compound & space group & case & functional & remark & result & expt. \\
\hline
4H-ZnS & - & started as P63mc & PBE & - & mean atomic volume 20.2 Å³/atom & volume = 19.81 Å³/atom (4-layer polytype, diffraction) \\
TaTlLiP$_{3}$ & Ama2, No. 40 & - & PBEsol & - & theoretical density 7.075 g/cm^3; mean nearest-neighbor separation 2.510 angstrom; unit-cell parameter a 4.843 angstrom; unit cell dimension b 6.460 angstrom; unit-cell parameter c 14.56 angstrom; mean bond length between the Tl site and its 5 nearest neighbours 2.963 angstrom & - \\
tetragonal TiBaO$_{3}$ & P4mm, No. 99 & +1.6% uniaxial strain along [001] & GW (G0W0 from PBE) & - & calculated smallest valence-to-conduction band gap at the same k-point 3.991 eV & unstrained TiBaO3 (P4mm): smallest direct gap = 3.05 eV (298 K, optical absorption) \\
K4Pd3CoF12 & P-1 & - & PBE+U & - & mean atomic volume 15.4 Å³/atom & - \\
Mg$_{3}$GeO$_{4}$ & Cm, No. 8 & - & rev-vdW-DF2 & without LO-TO splitting & highest optical phonon frequency at Γ 602 cm⁻¹ & - \\
LiAuTe$_{4}$ & P2/c, No. 13 & - & MACE-MPA-0 (machine-learned potential) & - & B$_{0}$ 24 GPa & - \\
RbFeF4 & P4/mmm & - & SCAN & - & net magnetization 0.00 μB/atom & - \\
VZrN$_{2}$ & P4/mmm, No. 123 & - & CHGNet 0.3.0 (machine-learned potential) & - & mean atomic volume 10.8 Å³/atom & - \\
ordered WS$_{0.5}$Se$_{1.5}$ & P$\bar{6}$m2, No. 187 & - & PBE+D3(BJ) & - & ΔH$_{f}$ -0.65 eV per atom & - \\
Sn$_{2}$NiPd & P2$_{1}$/m, No. 11 & - & PBEsol & doubtful: it includes the strain energy of another functional's geometry & ΔH$_{f}$ -0.38 eV per atom & - \\
GeBi$_{4}$Te$_{7}$ & P$\bar{3}$m1, No. 164 & - & vdW-DF-cx & - & calculated E$_{gap}$ 0.43 eV & band gap = 0.22 eV (0 K, intrinsic conductivity against temperature) \\
Ru$_{4}$Nb$_{2}$TaTi & Amm2, No. 38 & at 2 GPa & PBEsol & - & density of states N(E) averaged over approximately E$_{F}$ ± 0.2 eV 0.924 states/eV per atom & - \\
Co$_{4}$MgO$_{5}$ & R3m, No. 160 & - & rigid-ion Morse (force field) & - & shear modulus (VRH average) 32.29 GPa; polycrystalline Young's modulus (Hill) 88.85 GPa; c$_{11}$ 183.8 GPa; c$_{12}$ 94.77 GPa; c$_{13}$ 78.84 GPa; c$_{33}$ 199.7 GPa & - \\
MoAsI & R3m & +2% uniaxial strain along [1-100] & LDA & - & density of states N(E) averaged over approximately E$_{F}$ ± 0.2 eV 0.250 states/eV per atom; average electron speed at the Fermi level 3.475 10⁵ m/s; strain energy 3.749 meV per atom; stress along the uniaxial loading direction (positive for tension) 2.623 GPa & - \\
Ni$_{5}$Co$_{3}$Ru$_{2}$ & P$\bar{6}$m2, No. 187 & - & SevenNet-0 (machine-learned potential) & - & ΔH$_{f}$ 0.10 eV per atom & - \\
GeTiO$_{3}$ & P4mm, No. 99 & - & PBEsol & - & hole conductivity effective mass (directional harmonic mean) 0.608 mₑ & - \\
CuBr & - & sheet & PBE & - & E$_{vac}$ − E$_{CBM}$ 3.52 eV & - \\
SnSi$_{2}$O$_{6}$ & C2, No. 5 & at 16 GPa & PBE0@PBE & - & calculated smallest valence-to-conduction band gap at the same k-point 6.049 eV & - \\
HfSiO4 & P21 & -1% biaxial strain in the (001) plane & PBEsol & - & strain energy 0.314 meV per atom; direction-averaged in-plane stress σ$_{ip}$ (positive for tension) -0.258 GPa & - \\
Ir4SiGe & P-6m2 & - & RPBE & - & calculated E$_{gap}$ 0.00 eV & - \\
WS$_{2}$ & - & ultrathin sheet, +6% uniaxial strain along a shortest lattice vector & rSCAN & - & WF 6.04 eV & - \\
PdCo$_{3}$Si$_{4}$ & R3, No. 146 & +1.5% uniaxial strain along [0001] & PBEsol & - & density of states N(E) averaged over approximately E$_{F}$ ± 0.2 eV 0.441 states/eV per atom & - \\
MoTiGe$_{2}$Si$_{2}$ & C2, No. 5 & +2.4% biaxial strain in the (100) plane & PBEsol & - & unit-cell parameter a 4.753 angstrom; unit cell dimension b 8.572 angstrom; unit-cell parameter c 5.044 angstrom; theoretical density 6.422 g/cm^3; mean nearest-neighbor separation 2.571 angstrom; shortest Ti–X distance (X in the first shell) 2.595 angstrom & - \\
ZnHg$_{2}$Te$_{3}$ & C2, No. 5 & +1% biaxial strain in the (100) plane & PBEsol & - & lowest zone-center optical phonon frequency (negative if imaginary) 25.51 cm⁻¹ & - \\